{"compound": "monoclinic O15Pb5Ti2Zr3", "space_group": "Cm, no. 8", "system": "+2% strain along [100], no Poisson relaxation", "method": "DFT-PBEsol", "energy relative to the unstrained cell [meV/atom]": 3.264, "uniaxial stress, positive in tension [GPa]": 3.749}
{"compound": "wurtzite MgS", "space_group": "P63mc", "method": "DFT-HSE06", "computed smallest direct gap [eV]": 4.552}
{"compound": "hexagonal Pt2Si", "space_group": "P6_3/mmc, no. 194", "system": "at 3 GPa", "method": "DFT-PBE", "volume [Å³/atom]": 14.9, "observed": "Pt2Si (I4/mmm) at ambient pressure: volume = 15.49 Å³/atom (diffraction)"}
{"compound": "rhombohedral S2W", "space_group": "R3m, no. 160", "system": "at 3 GPa", "method": "DFT-PBEsol", "computed band gap [eV]": 0.77, "observed": "S2W (3R, R3m) at ambient pressure: optical gap = 2.07 eV"}
{"compound": "Mg3H4O5", "space_group": "P-3m1", "method": "PBE0@PBE", "computed smallest direct gap [eV]": 6.785}
{"compound": "tetragonal As4MgSi2Zn", "space_group": "I-4, no. 82", "system": "-1.2% axial strain in the [110] direction", "method": "PW91", "hole mass (harmonic mean over directions) [m_e]": 0.190}
{"compound": "MoS2", "system": "sheet, +0.75% uniaxial strain along a shortest lattice vector", "method": "PW91", "energy relative to the unstrained cell [meV/atom]": 0.629, "uniaxial stress, positive in tension [N/m]": 0.885}
{"compound": "rhombohedral As2MgSn", "space_group": "R3m, no. 160", "method": "PET-MAD-S 1.6 (machine-learned potential)", "volume [Å³/atom]": 27.9}
{"compound": "epsilon-H2Ti", "system": "(001) plane strained biaxially by +1.6%, remaining dimensions unchanged", "method": "DFT-r2SCAN", "density of states within about 0.2 eV of the Fermi level [states/eV per atom]": 0.304, "mean Fermi velocity [10⁵ m/s]": 2.995, "energy relative to the unstrained cell [meV/atom]": 3.373, "mean in-plane stress, positive in tension [GPa]": 5.240}
{"compound": "Cu2AuCl3", "space_group": "P-3m1", "method": "DFT-PBE", "remark": "doubtful: it includes the strain energy of another functional's geometry", "formation energy [eV/atom]": -0.09}
{"compound": "Hf2CoNi3Si4", "space_group": "C222", "method": "DFT (LDA)", "computed band gap [eV]": 0.00}
{"compound": "trigonal NbS3TeW", "space_group": "P3m1, no. 156", "system": "biaxially strained by +3% in the (0001) plane", "method": "PBE+D3(BJ)", "volume [Å³/atom]": 20.0}
{"compound": "trigonal I6MoV", "space_group": "P-31m, no. 162", "method": "rVV10", "formation energy [eV/atom]": -0.70}
{"compound": "K3Ta2NbO9", "space_group": "P4/mmm", "method": "DFT-PBE", "computed smallest direct gap [eV]": 2.263}
{"compound": "CaMg4Y", "space_group": "P-6m2", "method": "PET-OMat-S (machine-learned potential)", "bulk modulus [GPa]": 36}
{"compound": "hexagonal MnNi", "space_group": "P-6m2, no. 187", "method": "WC", "remark": "not the ground state; doubtful", "volume [Å³/atom]": 10.3, "observed": "MnNi (P4/mmm): volume = 11.89 Å³/atom (diffraction)"}